Calculations on MgYNi2P2 (P-3m1) with WC yield a near-Fermi-level density of states (DOS, window half-width ≈ 0.2 eV) of 0.403 states/eV per atom.
With DFT (PBEsol), we obtain for Lu4CS2 (Cmmm) a wavenumber of the lowest-lying optical phonon at the Brillouin zone centre (negative if imaginary) of 90.10 cm⁻¹, a dimensionless electron–phonon coupling λel-ph of 0.253 and an electron MFP at 300 K of 8.754 nm.
With DFT (r2SCAN), we obtain for CaSnSb2O8 (Cmmm) (remark: without LO-TO splitting) a top zone-centre optical mode of 772 cm⁻¹.
With HSEsol, we obtain for intermetallic Ta3Zn (Pm-3n) a V/N of 16.7 Å3/atom.
Calculations on cinnabar (mercury(II) sulfide) (P3221) (-1.6% isotropic strain within the (11-20) plane) with HSE06+D3(BJ) yield a theoretical minimum vertical band gap of 2.072 eV, an E_strained − E_unstrained of 2.288 meV/atom and a mean in-plane stress σ∥ (positive = tensile) of -1.043 GPa. In the lab, unstrained HgS (P3221) shows a band gap of 2.0 eV.
With r2SCAN-L, we obtain for Mg2PbSe2S (C2/m) a V/N of 22.2 Å3/atom.
Calculations on cesium zinc iodide (CsZnI3) (Cmc21) (at 1.5 GPa) with revM06 yield a theoretical minimum vertical band gap of 5.646 eV.
With DFT-LDA, we obtain for RbMgAgTe2 (I-4m2) (-0.5% uniaxial strain along [001]) an E_strained − E_unstrained of 0.094 meV/atom and a uniaxial stress (tension positive) of -0.180 GPa.
Calculations on Ti2MnB6 (R-3m) with DFT-LDA yield a near-Fermi-level density of states (DOS, window half-width ≈ 0.2 eV) of 0.481 states/eV per atom, a spin polarization near EF of 40.66 % and a largest local spin magnetic moment μ_spin of 1.946 μB.
With PET-OMat-S (machine-learned potential), we obtain for intermetallic RuCoAl (Cmcm) (+0.8% isotropic strain within the (001) plane) a V/N of 13.2 Å3/atom.
With BEEF-vdW, we obtain for intermetallic NiLi (Pm-3m) a V/N of 11.5 Å3/atom.
Calculations on ordered Ba0.5Sr0.5F (R-3m) (-1.5% isotropic strain within the (0001) plane) with hybrid DFT (HSE06) yield a theoretical band-gap energy of 0.00 eV.
Calculations on monoclinic nickel tungsten oxide (-0.75% isotropic strain within the (010) plane) with MACE-MPA-0 (machine-learned potential) (remark: not the ground state) yield a V/N of 11.2 Å3/atom. Experimentally, unstrained NiWO4 (P2/c) has a volume of 10.65 Å³/atom (diffraction).
With DFT (r2SCAN), we obtain for BaTaNbO6 (Cm) an E_f of -3.15 eV per atom.
With vdW-DF-cx, we obtain for vanadium palladium selenide (VPd3Se4) (P-43m) a V/N of 23.7 Å3/atom.
Calculations on zirconium tantalum tin telluride (ZrTaSnTe6) (P3m1) with HSE06+D3(BJ) yield a near-Fermi-level density of states (DOS, window half-width ≈ 0.2 eV) of 0.368 states/eV per atom, a Hill-averaged shear modulus GH of 25.87 GPa, a VRH-averaged elastic modulus E of 64.51 GPa, a c11 of 95.65 GPa, a c12 of 22.72 GPa and a c13 of 21.82 GPa.
Calculations on MnAu2 (Immm) with hybrid DFT (HSE06) yield a near-Fermi-level density of states (DOS, window half-width ≈ 0.2 eV) of 0.304 states/eV per atom, a spin polarization near EF of -23.15 % and a largest local spin magnetic moment μ_spin of 4.440 μB. Experiment gives MnAu2 (CaC2 type, I4/mmm) an ordered moment of 3 μB (for Mn).
With SCAN, we obtain for lithium cadmium aluminum telluride (LiCdAlTe3) (Cm) (remark: doubtful) a hole effective mass (harmonic mean over directions) of 0.430 mₑ.
Calculations on Mg3Zn3S2Se4 (Cm) with DFT (r2SCAN) yield an average of the 4 shortest interatomic distances from the Mg site of 2.506 Å.
Calculations on CsLaSTe (R3m) with DFT (PBEsol) yield a wavenumber of the lowest-lying optical phonon at the Brillouin zone centre (negative if imaginary) of 52.02 cm⁻¹, an average high-frequency dielectric constant of 5.876, an isotropically averaged refractive index n(λ → ∞) of 2.424 and an optical anisotropy Δn (ne − no) of -0.307.
Calculations on molybdenum germanide (Mo2Ge) (P-3m1) with hybrid DFT (HSE06) yield a theoretical band-gap energy of 0.00 eV.
Calculations on vanadium gallium fluoride (VGaF6) (R-3) (+0.75% isotropic strain within the (0001) plane) with hybrid DFT (HSE06) yield a wavenumber of the lowest-lying optical phonon at the Brillouin zone centre (negative if imaginary) of 92.43 cm⁻¹.
With rVV10, we obtain for BiHBr2 (P63/mmc) a wavenumber of the lowest-lying optical phonon at the Brillouin zone centre (negative if imaginary) of -89.05 cm⁻¹.
Calculations on Hf4CoAl (I422) with DFT (r2SCAN) (remark: without LO-TO splitting) yield a top zone-centre optical mode of 348 cm⁻¹.
With DFT-LDA, we obtain for lutetium thallium carbide (Lu3TlC) (Pm-3m) (at the lattice parameters of La3TlC) a near-Fermi-level density of states (DOS, window half-width ≈ 0.2 eV) of 0.160 states/eV per atom.
With DD-r2SCANH, we obtain for LaSbS2F2 (Pmn21) a theoretical minimum vertical band gap of 3.034 eV.
Calculations on silicon(IV) oxide (C2) (+0.75% [100] uniaxial strain) with HSE06+BSE yield a binding energy of the lowest Q = 0 exciton of 1.600 eV and a n(589 nm) with excitonic effects of 1.494. As measured, unstrained SiO2 (amorphous, fused silica) has a refractive index of 1.484 (at 313.2 nm). As measured, unstrained SiO2 (α-quartz, P3121) has an exciton binding energy of 0.6 eV (single crystal, approximate, absorption edge minus first exciton peak).
With optPBE-vdW, we obtain for barium bromide (Ba2Br5) (Ibam) (-2.25% isotropic strain within the (001) plane) a near-Fermi-level density of states (DOS, window half-width ≈ 0.4 eV) of 0.291 states/eV per atom, an E_strained − E_unstrained of 6.301 meV/atom and a mean in-plane stress σ∥ (positive = tensile) of -1.342 GPa.
Calculations on intermetallic LaIrGa5 (P4/mmm) (at the lattice parameters of LaCoGa5) with HSE03 yield a theoretical band-gap energy of 0.00 eV.
Calculations on intermetallic TiAuAl (F-43m) with DFT (r2SCAN) yield a V/N of 18.6 Å3/atom.
With OFR2, we obtain for intermetallic Y2Ru3Cu (R-3m) a near-Fermi-level density of states (DOS, window half-width ≈ 0.2 eV) of 1.018 states/eV per atom.
Calculations on Nb3Mo3SnGe (R3) with DFT (r2SCAN) yield a ρph(300 K) in the ab plane of 58.71 μΩ cm, a ρph(300 K) along c of 55.79 μΩ cm, a dimensionless electron–phonon coupling λel-ph of 0.441 and an electron MFP at 300 K of 3.935 nm.